Calculated properties

HSE predicts that Ni2V2O7 (C2/c) (on the lattice of Zn2V2O7) has a calculated VBM–CBM gap of 3.54 eV. r²SCAN predicts that Ir4 Mg2 Si4 Sr1 (No. 121) has an electronic density of states near the Fermi level (within about 0.4 eV) of 0.369 states/eV per atom. HSE06+BSE predicts that B4 C1 Cl6 O1 (No. 160) (at a pressure of 0.5 GPa) has an electron–hole binding energy of the lowest direct excitonic state of 2.296 eV, a lowest bright exciton energy of 3.303 eV and a RI at 589 nm (incl. excitons) of 1.859. r2SCAN+D3(BJ) predicts that C8H16N2O8S2 (No. 2) (at a pressure of 6 GPa) (remark: doubtful: the cell isn't fully relaxed) has a harmonic mean of the directional hole effective masses of 5.578 m0. r²SCAN gives Au3 Co1 (No. 139) (remark: not the ground state) a volume of 16.2 Å3/atom. rVV10 predicts that C5 Fe1 O5 (No. 15) ((100)-plane biaxial strain: +2.4%) (remark: doubtful) has a harmonic mean of the directional hole effective masses of 6.226 m0. GGA-PBEsol predicts that Fe1 Pd12 Pt3 (No. 123) (at a pressure of 10 GPa) has a unit cell dimension a of 3.815 angstrom, a unit cell dimension c of 15.27 angstrom, a density of 14.33 g/cm3, a mean nearest-neighbour distance of 2.676 angstrom, a shortest Pd nearest-neighbour distance of 2.640 angstrom and a distance from Pd to its farthest first-shell neighbor of 2.741 angstrom. HSE predicts that Au1 Ca1 Co1 Si2 (No. 119) has an electronic density of states near the Fermi level (within about 0.2 eV) of 0.277 states/eV per atom, a spin polarisation near the Fermi level of -10.66 %, an arithmetic mean of the Voigt and Reuss shear moduli of 59.54 GPa, a polycrystalline Young's modulus (Hill) of 148.1 GPa, an elastic stiffness c11 of 178.4 GPa and an elastic stiffness c12 of 28.32 GPa. DFT-LDA predicts that Bi1 Cs1 S2 (No. 160) has an electron effective mass of 0.22 m0. vdW-DF2 gives C26H16 (P-1) (at 2 GPa) a volume of 8.5 Å3/atom. When C26H16 (P-1) at ambient pressure is measured, the volume is 9.36 Å³/atom (123 K, diffraction). r²SCAN predicts that rhombohedral Ba2BiTaO6 has an E_f of -2.82 eV/atom. PET-OMat-S (machine-learned potential) predicts that Cd4 Cs2 K1 Rb1 Sb4 (No. 12) (at a pressure of 6 GPa) has a volume of 29.5 Å3/atom. TPSS gives BaCaSnBiO6 (F-43m) (at 9 GPa) an electronic density of states near the Fermi level (within about 0.2 eV) of 0.105 states/eV per atom. DD-RSH-CAM predicts that C4H8N10O8 (No. 2) (at a pressure of 3 GPa) has a calculated VBM–CBM gap of 5.23 eV. HSE predicts that Ag5F4I (I4/m) (+2.25% biaxial strain in the (001) plane, other dimensions held) has a calculated min. direct gap of 2.293 eV, an E(ε) − E(0) of 6.001 meV per atom and a mean in-plane normal stress in the tension-positive convention of 2.501 GPa. MACE-MPA-0 (machine-learned potential) predicts that Hf1 Pt7 (No. 139) has a volume of 16.0 Å3/atom.